When Zr2GeSiO8 (I-4) is calculated with AM05, the V/N is 10.1 Å^3/atom. We ran HISS on NbMnAl2 (Imm2) and found that its V/N is 13.8 Å^3/atom. When Ti2Ru2NiCuAl2 (P-4m2) is calculated with r2SCAN meta-GGA, the electrical resistivity at 300 K is 22.1 μΩ-cm. When ZrTe2 (P21/m) is calculated with r2SCAN meta-GGA, the V/N is 29.7 Å^3/atom. We ran HSE06 hybrid DFT on MgAu2S4 (I41/a) and found that its theoretical VBM–CBM gap is 1.45 eV. We ran HSE06 hybrid DFT on Sn2Si3 (Imm2) (at 1.5 GPa) and found that its V/N is 25.0 Å^3/atom. We ran GGA-PBEsol on PdGa2 (I4/mcm) and found that its ρλ perpendicular to the c-axis is 9.286 10⁻¹⁶ Ω m² and its ρ0λ along c is 11.71 10⁻¹⁶ Ω m². When WNi (Pmma) is calculated with MS-PBEl, the formation enthalpy is 0.05 eV per atom. When Rh3PdPt2O6 (C2/m) is calculated with MACE-MPA-0 (machine-learned potential), the shear sound speed (polycrystalline) is 1.958 km s⁻¹ and the θD from the mean sound velocity is 283.9 K. We ran r2SCAN+rVV10 on Hf2WS3Se3 (P3m1) and found that its V/N is 22.1 Å^3/atom. We ran r2SCAN meta-GGA on Sc4PdNi2Cu (R-3m) (+1% biaxial strain in (10-10), no Poisson relaxation) and found that its nearest-neighbor distance averaged over all atoms is 2.774 Å, its shortest Cu–neighbor distance in the first coordination shell is 2.773 Å and its maximum distance from Cu to its first-shell neighbors is 2.790 Å. When Ge4SSeTe2 (Pm) is calculated with r2SCAN+rVV10 (remark: without LO-TO splitting), the top zone-centre optical mode is 303 1/cm. We ran HSE06 hybrid DFT on beta-Sn3N4 and found that its theoretical VBM–CBM gap is 1.49 eV. As measured, Sn3N4 (γ, spinel, Fd-3m) has a band gap of 1.6 eV (direct, approximate). We ran r2SCAN+SOC on Cd2Sn2SSe2Te (Pmm2) and found that its N(E) within ~0.2 eV of EF is 0.183 states/eV per atom. When InB3N4 (P-43m) is calculated with GGA-PBEsol, the isotropic Poisson ratio (VRH) is 0.270, the calculated Vickers hardness (empirical relation) is 22.80 GPa, the polycrystalline longitudinal sound velocity is 9.520 km s⁻¹, the shear sound speed (polycrystalline) is 5.346 km s⁻¹ and the θD from the mean sound velocity is 886.1 K. We ran optB86b-vdW on AgMgInSe3 (Cm) and found that its theoretical minimum vertical band gap is 0.240 eV. We ran r2SCAN+D3(BJ) on LiO2Cl (Cmcm) (at a pressure of 3 GPa) and found that its V/N is 12.3 Å^3/atom. When LiO2Cl (P42/ncm) at ambient pressure is measured, the volume is 14.35 Å³/atom (293 K, diffraction). When LaPtGe2Sn (I4mm) is calculated with r2SCAN+rVV10, the formation enthalpy is -0.75 eV per atom. When Ti6Li2ZnSn3 (C2/m) is calculated with GGA-PBEsol, the mass per unit volume is 5.961 g/cm³, the nearest-neighbor distance averaged over all atoms is 2.795 Å, the lattice parameter a is 10.12 Å, the b-axis length is 5.658 Å, the unit-cell parameter c is 7.039 Å and the lattice angle β of the conventional cell is 92.78 °. When Li2MgZnH6 (R3) is calculated with MACE-MPA-0 (machine-learned potential), the formation enthalpy is -0.20 eV per atom. We ran PET-OMAD-S (machine-learned potential) on La2CdAl7 (P4mm) and found that its bulk modulus B0 is 66 GPa. When Lu6SeS12 (R-3) is calculated with GGA-PBEsol (remark: doubtful), the N(E) within ~0.4 eV of EF is 0.174 states/eV per atom. When MnFeAl (P4/nmm) is calculated with PBEsol+DMFT, the theoretical VBM–CBM gap is 0.00 eV. When InAlPSb (R3m) is calculated with GGA-PBEsol (remark: without LO-TO splitting), the top zone-centre optical mode is 337 1/cm. We ran HSE06 hybrid DFT on CaLaPdAg (Amm2) and found that its theoretical VBM–CBM gap is 0.00 eV. We ran HSE06 hybrid DFT on SnTaS3Se (P3m1) and found that its N(E) within ~0.2 eV of EF is 0.290 states/eV per atom. When ScZrS (P4/nmm) is calculated with GGA-PBEsol, the bulk modulus B0 is 85 GPa. When L11 PtCu (R-3m) (at a pressure of 6 GPa) is calculated with GGA-PBEsol, the V/N is 13.1 Å^3/atom. When La3N2Se (C2/m) is calculated with HSE06 hybrid DFT, the theoretical VBM–CBM gap is 0.00 eV. We ran r2SCAN meta-GGA on Zr2Ru3Si (R-3m) and found that its formation enthalpy is -0.63 eV per atom. When TaV3Mo4 (Pmmm) is calculated with MS0, the V/N is 14.8 Å^3/atom. We ran GGA-PBEsol on Cu3Au-type VIr3 (at a pressure of 9 GPa) (remark: without LO-TO splitting) and found that its top zone-centre optical mode is 197 1/cm.